Benchmark for Ca2NiN2 (I4/mmm)

Lattice constant c
- calculated, DFT-HSE06: 12.17 Å
- calculated, DFT-r2SCAN: 12.07 Å
- lab: 12.194 Å (297 K, diffraction)

Volume
- calculated, DFT-PBE: 15.51 Å³/atom
- calculated, SevenNet-l3i5 (machine-learned potential): 15.66 Å³/atom
- calculated, PET-OMat-S (machine-learned potential): 15.5 Å³/atom
- calculated, r²SCAN+rVV10: 15.14 Å³/atom
- calculated, DFT-HSE06: 15.44 Å³/atom
- calculated, DFT-r2SCAN: 15.28 Å³/atom
- calculated, PBE0: 15.43 Å³/atom
- lab: 15.56 Å³/atom (297 K, diffraction)

Lattice constant a
- calculated, DFT-HSE06: 3.563 Å
- calculated, DFT-r2SCAN: 3.558 Å
- lab: 3.572 Å (powder XRD)
- lab: 3.572 Å (297 K, diffraction)